DFT results

With r2SCAN, we obtain for monoclinic Ba$_{2}$SrMg$_{2}$P$_{4}$ (C2/m, No. 12) an average first-shell bond length around the P site of 2.544 angstrom.
With LDA, we obtain for orthorhombic IrPb (Cmcm, No. 63) an electronic DOS in a window of about ±0.4 eV centered on the Fermi energy of 0.572 states/eV per atom.
Calculations on rhombohedral magnesium selenide (R3m, No. 160) (+3% strain applied along the [1$\bar{1}$00] axis) with SCAN+rVV10 yield an energy relative to the unstrained structure of 3.525 meV atom⁻¹ and a uniaxial stress σ (positive in tension) of 1.525 GPa.
Calculations on monoclinic tantalum(V) oxide (C2/m, No. 12) (+1% equibiaxial strain in (100)) with HSE06+BSE yield an exciton binding energy (lowest direct state) of 0.725 eV, a lowest optically allowed excitonic transition energy of 3.596 eV and a refractive index at 589 nm including excitonic effects of 2.164. In experiments on unstrained Ta2O5 (phase not stated), the refractive index is 2.24 (single crystal, at 514.5 nm).
Calculations on rhombohedral ordered Ge$_{0.1}$Sn$_{0.9}$ (R3m, No. 160) with PBEsol (remark: without LO-TO splitting) yield a highest phonon wavenumber at q = 0 (without LO–TO splitting) of 210 1/cm.
Calculations on tetragonal AlBP$_{2}$ (P$\bar{4}$m2, No. 115) (+0.5% equibiaxial strain in (001)) with MS2 yield an energy relative to the unstrained structure of 0.520 meV atom⁻¹ and a mean in-plane normal stress in the tension-positive convention of 1.112 GPa.
Calculations on triclinic Zr$_{3}$CuAu$_{2}$Ga$_{3}$Sn$_{3}$ (P$\bar{1}$, No. 2) with PET-MAD-S 1.6 (machine-learned potential) yield a volume per atom of 19 A^3/atom.
With r2SCAN+D3(BJ), we obtain for trigonal ReMo$_{3}$S$_{4}$Se$_{2}$Te$_{2}$ (P3m1, No. 156) an E$_{f}$ of -0.6 eV/atom.
Calculations on SnHfO3 (P21/m) with PBEsol yield a hole conductivity effective mass (directional harmonic mean) of 1.000 m0, a Hill shear modulus of 56.75 GPa, an aggregate Young's modulus Y (VRH) of 141.7 GPa, a Poisson's ratio (Voigt–Reuss–Hill average) of 0.248 and a polycrystalline longitudinal sound velocity of 4.568 km/s.
Calculations on tetragonal V$_{2}$Nb$_{2}$CN$_{3}$ (P4mm, No. 99) with r2SCAN+rVV10 yield an E$_{f}$ of -1.0 eV/atom.
Calculations on grumiplucite (HgBi$_{2}$S$_{4}$) with HSE06 yield an E$_{f}$ of -0.3 eV/atom.
With mTASK, we obtain for orthorhombic stannic oxide (Pbca, No. 61) a calculated smallest direct gap of 3.044 eV. In the lab, SnO2 (rutile, P42/mnm) shows a band gap of 3.8 eV (powder, UV-vis-NIR diffuse reflectance).
Calculations on tetragonal FeCoNi$_{2}$ (P4/mmm, No. 123) with HSE06 yield a volume per atom of 11 A^3/atom.
Calculations on CaZnPH (R-3m) with N12 yield an electron effective mass of 0.42 m0.
Calculations on orthorhombic TeSeO$_{4}$ (Pmc2$_{1}$, No. 26) with SCAN+rVV10 yield an E$_{f}$ of -1.0 eV/atom.
With PBEsol, we obtain for PbMgSeTe (R3m) a hole conductivity effective mass (directional harmonic mean) of 0.275 m0, a Hill shear modulus of 26.19 GPa, an aggregate Young's modulus Y (VRH) of 67.24 GPa, an elastic stiffness coefficient c$_{11}$ of 83.49 GPa and an elastic stiffness coefficient c$_{12}$ of 32.60 GPa.